DFT results

Calculations on Cr2MgSrO8 (I-4m2, tetragonal) with DFT (r2SCAN) yield an average electron effective mass of 1.53 m0. Calculations on RhCr2Ta3 (P4/mmm, tetragonal) with DFT (r2SCAN) yield a D_calc of 13.78 g/cm3, an average nearest-neighbor distance of 2.657 angstrom, a unit-cell edge length a of 3.106 angstrom, a unit-cell parameter c of 9.365 angstrom and an avg. NN distance at the Cr site (14 neighbors) of 2.855 angstrom. With r²SCAN+D3(BJ), we obtain for C2N2Se (Pbca) a D_calc of 2.394 g/cm3, an average nearest-neighbor distance of 1.295 angstrom, a unit-cell edge length a of 6.714 angstrom, a b-axis lattice constant of 12.70 angstrom, a unit-cell parameter c of 8.528 angstrom and an avg. NN distance at the Se site (2 neighbors) of 1.852 angstrom. Experiment gives C2N2Se (Pbca) a = 6.98, b = 13.41, c = 8.71 Å (diffraction, on the paper's own axes). Calculations on CoPtFe3Mn3 (P4mm, tetragonal) with PET-OMat-S (machine-learned potential) yield a lowest optical phonon frequency at Γ (imaginary shown as negative) of 112.0 cm⁻¹. With DFT (PBEsol), we obtain for V3AuN (Pm-3m) a D_calc of 10.00 g/cm3, an average nearest-neighbor distance of 2.124 angstrom, a unit-cell edge length a of 3.923 angstrom and an avg. NN distance at the V site (2 neighbors) of 1.962 angstrom. In the lab, it shows a = 3.962 Å. Calculations on CuTlO2 (P6_3/mmc, hexagonal) (-1.5% biaxial strain parallel to (0001)) with DFT (PBEsol) yield a strain energy of 2.946 meV atom⁻¹ and a mean in-plane stress σ∥ (positive = tensile) of -1.857 GPa. With r²SCAN+rVV10, we obtain for CuFe7 (Fm-3m, cubic) a spin polarization ratio near the Fermi energy of -69.10 % and a maximum site-projected spin moment of 2.861 μ_B. Calculations on RhYLiSb (F-43m, cubic) with DFT (PBEsol) yield an atomic volume of 18 Å^3/atom. With rVV10, we obtain for C10H14FeN4O12 (P-1) (at 2 GPa) (remark: doubtful: two programs disagree under rVV10) a maximum site-projected spin moment of 3.526 μ_B. Calculations on NiTa (Pm-3m, cubic) with PBEsol+DMFT yield a highest long-lived on-site d-electron moment in the paramagnetic (PM) phase of 0.136 μ_B, a largest instantaneous d-shell moment m_inst of 1.060 μ_B and a ratio of the quasiparticle effective mass to the band mass of 1.201. Calculations on TiNb9 (P4/mmm) with BEEF-vdW yield a theoretical bandgap energy of 0.0 eV. With DFT (r2SCAN), we obtain for Al (Im-3m) (at 5 GPa) an atomic volume of 15 Å^3/atom. Measurements on Al (Fm-3m) at ambient pressure find a volume of 16.41 Å³/atom (diffraction). With DFT (r2SCAN), we obtain for CoB (Pnma, orthorhombic) (+0.75% biaxial strain parallel to (100)) a R(589 nm) of 60.53 %, a RI at 589 nm of 3.091, a k (589 nm) of 3.820, a RI at 193 nm of 2.112 and a k (193 nm) of 1.829. Calculations on Ga2Au2CaSr (P-3m1, trigonal) (ε_[0001] = -3%, uniaxial) with DFT (r2SCAN) yield a strain energy of 2.501 meV atom⁻¹ and a σ (uniaxial, tension positive) of -1.115 GPa. With DFT (r2SCAN), we obtain for HP-clinoenstatite MgSiO3 (-1% biaxial strain parallel to (100)) an E_onset (α = 10 μm⁻¹) of 7.344 eV, a R(589 nm) of 6.181 %, a RI at 589 nm of 1.662, a k (589 nm) of 0.000, a RI at 193 nm of 1.883 and a k (193 nm) of 0.032. As measured, unstrained MgSiO3 (enstatite (orthorhombic)) has a refractive index of 1.65 (at 589 nm, single value). With SevenNet-0 (machine-learned potential), we obtain for Ni3CoV4Si4 (Pmm2, orthorhombic) (remark: without LO-TO splitting) a highest optical phonon frequency at Γ of 382 cm⁻¹.